DFT results

Task: estimate the PBEsol result for wurtzite HgS (P63mc) (started as wurtzite).
Answer: Voigt–Reuss–Hill shear modulus 15.68 GPa, Young's modulus (Voigt–Reuss–Hill average) 43.24 GPa, c11 82.43 GPa, c12 52.68 GPa, c13 43.58 GPa and c33 92.39 GPa

Q: What does revPBE give for monoclinic HfO2?
A: The calculated Eg (direct) is 4.178 eV.
Measurements on it find a smallest direct gap of 5.61 eV (monoclinic, powder, 300 K, diffuse reflectance).

Task: estimate the BLYP result for HgBa2CuO4 (P4/mmm) (ε_biax = +1.5% in the (001) plane).
Answer: D(E) averaged from about 0.2 eV below to about 0.2 eV above EF 0.101 states/eV per atom, strain-induced change in total energy 4.088 meV per atom and direction-averaged in-plane stress σip (positive for tension) 2.163 GPa

Task: estimate the LDA result for ordered HgS0.4Se0.4Te0.2 (Imm2) ([010]–[100] shear strain: +3%).
Answer: strain-induced change in total energy 0.603 meV per atom and stress in shear 0.235 GPa

Task: estimate the PBE result for CdRuPBi (R3m).
Answer: ρ 8.525 g/cm^3, avg. NN distance rNN 2.648 Å, length of lattice vector a 3.556 Å, c 24.20 Å and average Bi-site bond length (first coordination sphere) 3.174 Å

Task: estimate the SevenNet-l3i5 (machine-learned potential) result for LaYAl2O6 (P4/mmm) (-1.6% [001] uniaxial strain).
Answer: strain-induced change in total energy 2.049 meV per atom and stress along the uniaxial loading direction (positive for tension) -3.809 GPa

Task: estimate the PBE result for ordered Ta0.5Nb0.5N (Pmma) (+0.5% [010] uniaxial strain).
Answer: volume 10.7 Å³ per atom

Q: What does GFN1-xTB (tight binding) give for zinc-blende GaP (F-43m)?
A: The Voigt–Reuss–Hill shear modulus is 39.14 GPa, the Young's modulus (Voigt–Reuss–Hill average) is 98.68 GPa, the c11 is 105.3 GPa, the c12 is 50.38 GPa, the c44 is 49.62 GPa and the Poisson's ratio (Voigt–Reuss–Hill average) is 0.261.
In experiments on GaP (F-43m), the shear modulus is 58 GPa (zincblende, isotropic polycrystal average), the Young's modulus is 140 GPa, the C11 is 141.4 GPa (single crystal, 300 K), the C12 is 62.03 GPa, the C44 is 70.33 GPa (single crystal, 300 K) and the Poisson's ratio is 0.31 (single crystal).